Simulation summary

C20H8N2S4 (space group P21/c, No. 14), external pressure of 2 GPa by DD-RSH-CAM => calculated band gap 3.33 eV
SeOI2 (space group Pmmn) by r2SCAN+D3(BJ) => calculated band gap 1.60 eV
S8 Ti1 V1 Zr2 (space group P-3m1, No. 164), external pressure of 4 GPa by HSE06+D3(BJ) => calculated band gap 0.00 eV
Al3 As2 Ga1 P2 (space group Amm2, No. 38), (010) biaxial strain, ε∥ = -2.4%, ε⊥ = 0 by r2SCAN => calculated band gap 1.41 eV
Hg4 Mg3 Se7 (space group R3m, No. 160) by LDA => calculated band gap 0.00 eV
rock-salt CoO, (110) biaxial strain, ε∥ = +1.6%, ε⊥ = 0 by SOGGA (remark: not the ground state) => calculated band gap 0.00 eV
2H delafossite AgAlO2, (11-20) in-plane biaxial strain of -1.2% by HSE06 => calculated band gap 3.04 eV [lab value: unstrained AgAlO2 (Pna21): band gap 2.95 eV (powder)]
Co1 Mn1 Pt1 Ti1 (space group Pmmm, No. 47) by LDA => calculated band gap 0.00 eV